First-principles data

Calculations on A-site-ordered perovskite BiCu₃Mn₄O₁₂ with r2SCAN yield a site magnetic moment (max.) of 2.73 Bohr magnetons, a Js of 0.60 T, a magnitude of the spin polarisation of the Fermi-level density of states of 100 % and a ferromagnetic stabilization energy relative to the lowest competing magnetic order of -74 meV per magnetic atom.
Calculations on WAl₄ [Cm] with r2SCAN yield a theoretical band gap Eg of 0.00 eV.
Calculations on Ca₂Cu₂Si [Immm] with r2SCAN yield a density ρ of 4.00 g/cm^3, an E_compound − E_competing phases of 18 meV atom⁻¹, a cohesive energy of the solid of 3.66 eV/atom and an electronic DOS g(EF) of 0.36 per eV per atom.
Measurements on MnGe (P213) find an ordered moment of 1.83 μB (B20 cubic, for Mn, 10 K, neutron powder diffraction) and a saturation moment per atom of 0.95 μB (B20, in a saturating field, 5 K, approximate; field-induced technical saturation above about 13 T, helimagnet, magnetization curves). Calculations on MnGe [P2₁3] with r2SCAN yield a site magnetic moment (max.) of 3.21 Bohr magnetons, a Js of 0.00 T, a magnitude of the spin polarisation of the Fermi-level density of states of 0.00 % and a ferromagnetic stabilization energy relative to the lowest competing magnetic order of -20 meV per magnetic atom.
Calculations on Cu2MgSnS4 [I-42m] with HSEsol yield an E_form of -0.75 eV/atom.
Calculations on LaMoO₄ [C2/c] (compare: mixture) with PBEsol yield a V0 (PBEsol) of 13.35 A^3/atom, a PBEsol formation energy of -2.681 eV/atom and a maximum atomic moment m_max at the PBEsol level of 0.35 Bohr magnetons.
With PBEsol+U+V, we obtain for jacobsite (MnFe₂O₄) (element: Fe) an average Hubbard interaction ⟨U⟩ by the linear-response (LR) method of 5.79 eV, a metal–ligand Hubbard ⟨V⟩ (LR) of 0.88 eV and a PBEsol+U+V d-orbital weight at the VBM of 17 %.
As measured, PbSe (Fm-3m) has a density of 8.1 g/cm³ (clausthalite, cubic, single crystal) and a cohesive energy of 523 kJ/mol (heats of formation). Calculations on rock-salt PbSe with r2SCAN+rVV10 yield a density ρ of 8.20 g/cm^3, an E_compound − E_competing phases of -357 meV atom⁻¹ and a cohesive energy of the solid of 3.55 eV/atom.
Calculations on Be4Te3Se [I-42m] with diffusion Monte Carlo on cohesion (with LDA's fixed nodes, against r2SCAN+rVV10) yield a diffusion Monte Carlo correction to the cohesive energy of -0.24 eV/atom.
With r2SCAN, harmonic, we obtain for Th₂Ni₃P₄ [P-4m2] a r2SCAN wavenumber of the lowest Γ-point optical phonon (negative when imaginary) of -67 1/cm, a max. phonon frequency at q = 0 (r2SCAN, without NAC) of 355 1/cm, an ω_min at cell-doubling q-points (r2SCAN, negative if imaginary) of -60 1/cm, a r²SCAN minimum phonon frequency (negative if imaginary, otherwise set to 0) of -67 1/cm and a phonon cutoff frequency from r2SCAN of 361 1/cm.
Calculations on Ta4NiGa [P4/mcc] with r2SCAN yield a G-modulus of 131 GPa and a tensile modulus of 327 GPa.
With r2SCAN, we obtain for Sr₂Cu₄Zn₅ [Fmmm] a density ρ of 6.26 g/cm^3, a cohesive energy of the solid of 2.56 eV/atom and an electronic DOS g(EF) of 0.439 per eV per atom.
Calculations on TaVO₄ [I4₁md] with r2SCAN yield an E_form of -2.94 eV/atom.
Calculations on Ag₃PS₄ [Pmn2₁] with r2SCAN yield an energy change ΔE on losing sulfur as a solid of 0.51 eV per S atom and a weight loss as sulfur in the first decomposition step of 26.6 %.
With HSE06, we obtain for KEu₂Cl₇ [P2₁/c] a theoretical band gap Eg of 2.22 eV.
With r2SCAN, we obtain for TbMn₂Ge₂ [I4/mmm] a density ρ of 7.59 g/cm^3, an E_compound − E_competing phases of -47 meV atom⁻¹ and an electronic DOS g(EF) of 0.49 per eV per atom.